| crystal | symmetry | case | functional | remark | result | measured |
|---|---|---|---|---|---|---|
| Au2AgSn (0 0 1) | Cmcm, No. 63 | d_slab = 9.8 Å | PET-OMAD-S (machine-learned potential) | - | surface energy 0.58 J m⁻² | - |
| Mg2Cu3Zn | R-3m, No. 166 | Cd on the Zn site, 1-in-4 replacement | rev-vdW-DF2 | doubtful | near-Fermi-level density of states (DOS, window half-width ≈ 0.4 eV) 0.388 states/eV per atom | - |
| chalcopyrite AgAlSe2 | I-42d | (110) surface, 10.7 Å film | HSE06 hybrid DFT | - | calculated direct gap Eg,dir 2.662 eV | bulk AgAlSe2 (I-42d): band gap = 2.55 eV |
| Ga2ScN3 | Cm, No. 8 | - | r2SCAN+D3(BJ) | - | static dielectric constant κ 11.3 | - |
| 9R-zinc monosulfide (11-20) | R3m, No. 160 | d_slab = 7.5 Å | GGA-PBE | - | E_vac − E_CBM 3.30 eV | ZnS (phase not stated): electron affinity = 4 eV |
| Ti3Mo3C2N4 | P3m1 | - | r2SCAN meta-GGA | - | near-Fermi-level density of states (DOS, window half-width ≈ 0.4 eV) 0.401 states/eV per atom | - |
| MnP-type nickel monogermanide (0 1 0) | - | d_slab = 5.2 Å | DFT-LDA | - | work function φ 4.79 eV | - |
| CdBeSeTe (11-20) | P3m1, No. 156 | d_slab = 12.5 Å | r2SCAN+rVV10 | - | E_vac − E_CBM 3.69 eV | - |
| Li2BiSbO6 | R3, No. 146 | - | vdW-DF-cx | - | calculated band gap 1.23 eV | - |
| Ti4Ni4Si3Ge | Pm | - | SevenNet-l3i5 (machine-learned potential) | - | cell volume per atom 13.4 A^3/atom | - |
| HgCd2S2Se (11-20) | P3m1, No. 156 | d_slab = 4.2 Å | HSEsol | - | calculated direct gap Eg,dir 2.624 eV | - |
| Ti3CoPd2Ge3 | Amm2 | (110) surface, 3.5 Å film | GGA-PBE | - | surface energy 1.72 J m⁻² | - |